First-principles data

r2SCAN+rVV10 run on tetragonal cobalt bromide (space group I-42d, no. 122) finished: bulk modulus = 16 GPa; vs experiment: CoBr2 (P-3m1): bulk modulus 24.9 GPa
r2SCAN+U run on tetragonal copper cobalt oxide Cu3Co9O16 (space group P-4m2, no. 115) finished: magnetic moment = 0.07 μB per atom
r²SCAN run on orthorhombic gallium silicide GaSi3 (space group Pmna, no. 53) finished: formation energy = 0.03 eV per atom
r²SCAN run on Nb3Te (space group Pm-3n) finished: formation energy = -0.23 eV per atom
r2SCAN+rVV10 run on monoclinic cobalt rhodium zirconium telluride CoRhZrTe6 (space group Pm, no. 6) finished: density = 7.37 g/cm³, energy above competing phases = 25 meV/atom, cohesive energy = 4.09 eV/atom, states at Fermi level = 0.29 per eV per atom
r²SCAN run on Pd3S (space group Cmcm) finished: bulk modulus = 126 GPa
r²SCAN run on Fe6Al9Ge (space group P4mm) finished: largest atomic moment = 1.24 μB, magnetisation = 0.00 T, size of the spin polarisation at Fermi level = 1 %
r²SCAN run on trigonal Sr5PtC2S2 (space group P3m1, no. 156) finished: density = 4.14 g/cm³, cohesive energy = 4.77 eV/atom
r²SCAN run on trigonal Zr3TaRe6Zn2 intermetallic (space group P3m1, no. 156) finished: formation energy = -0.33 eV per atom
HSE06 run on tetragonal CoSiO4 (space group I-4, no. 82) finished: calculated least direct gap = 2.50 eV, density = 2.38 g/cm³, energy above competing phases = 318 meV/atom
r²SCAN run on monoclinic vanadium carbide V3C2 (space group C2/m, no. 12) finished: calculated band gap = 0.00 eV
r²SCAN run on monoclinic MoB2O6 (space group C2, no. 5) finished: volume = 10.8 Å³ per atom
r2SCAN+rVV10 run on monoclinic platinum hafnium sulfide PtHf2S5 (space group C2/m, no. 12) finished: volume = 21.6 Å³ per atom
r2SCAN+rVV10 run on tetragonal magnesium bismuth iodide Mg2BiI (space group I-42d, no. 122) finished: bulk modulus = 25 GPa
PBEsol+DMFT at 600 K with a fixed double counting, paramagnetic run on trigonal zirconium titanium carbide Zr2TiC3 (space group P-3m1, no. 164) finished: paramagnet's gap by DMFT = 0.0 eV, mass enhancement by DMFT = 1.02, electronic heat capacity coefficient γ by DMFT, per formula unit = 2.2 mJ/(mol K²), largest instantaneous local moment along one axis by DMFT = 1.47 μB, paramagnet's largest lasting local moment along one axis by DMFT = 0.03 μB
r2SCAN+rVV10 run on orthorhombic FePdSnGeS4 (space group Pca21, no. 29) finished: density = 5.64 g/cm³, energy above competing phases = 66 meV/atom, cohesive energy = 4.12 eV/atom
r2SCAN+rVV10 run on hexagonal Sn3SbAs (space group P63/mmc, no. 194) finished: volume = 28.5 Å³ per atom
r2SCAN+rVV10 run on tetragonal ordered In0.5Al0.5F2 (space group P4/mbm, no. 127) finished: density = 4.49 g/cm³, energy above competing phases = 43 meV/atom, cohesive energy = 4.85 eV/atom
r²SCAN run on orthorhombic MnFeIr intermetallic (space group Imm2, no. 44) (remark: with spin-orbit coupling) finished: energy above competing phases = 103 meV/atom
r²SCAN run on YGeO3 (space group P-1) finished: magnetic moment = 0.00 μB per atom
r2SCAN+U run on orthorhombic iridium vanadium oxide IrV2O5 (space group Pmn21, no. 31) (remark: the magnetic order is undecided) finished: magnetic moment = 0.26 μB per atom
r2SCAN+rVV10 run on tetragonal MgGeBi2(103) slab (space group I-42d, no. 122) finished: surface energy = 0.52 J/m²
r²SCAN run on columbite-type magnesium niobate, NM calculation finished: volume = 11.2 Å³ per atom; vs experiment: MgNb2O6 (Pbcn): volume 11.31 Å³/atom (diffraction)
r²SCAN run on monoclinic platinum gold oxide PtAu2O5 (space group P2/m, no. 10) finished: density = 10.52 g/cm³, energy above competing phases = 240 meV/atom, cohesive energy = 3.42 eV/atom, states at Fermi level = 0.25 per eV per atom
r2SCAN+rVV10 run on trigonal zinc tin oxide ZnSnO (space group P3m1, no. 156) finished: volume = 16.7 Å³ per atom
r²SCAN run on orthorhombic magnesium zirconium nitride MgZrN2 (space group Pmmn, no. 59) finished: formation energy = -1.60 eV per atom
r²SCAN run on monoclinic In4C3H10SF12 (space group Cm, no. 8) finished: volume = 11.8 Å³ per atom
r²SCAN run on Co3Ni4H3 (space group R-3m) finished: volume = 8.1 Å³ per atom
HSE06 run on monoclinic RbNaCoMnSe3 (space group C2/m, no. 12) finished: largest atomic moment = 4.30 μB, magnetisation = 0.00 T, lead of parallel spins over the best other order = -109 meV per magnetic atom
r2SCAN+U run on Ga3MoO6 (space group R-3) finished: largest atomic moment = 1.67 μB, magnetisation = 0.00 T, lead of parallel spins over the best other order = -422 meV per magnetic atom
r²SCAN run on Sn7NbS12 (space group Pm) (remark: the magnetic order is undecided) finished: largest atomic moment = 0.59 μB, magnetisation = 0.02 T, size of the spin polarisation at Fermi level = 100 %, lead of parallel spins over the best other order = 0.0 meV per magnetic atom
r2SCAN+rVV10 run on monoclinic bismuth tin chloride BiSnCl5 (space group P21/c, no. 14) finished: density = 4.52 g/cm³, energy above competing phases = 8 meV/atom, cohesive energy = 3.01 eV/atom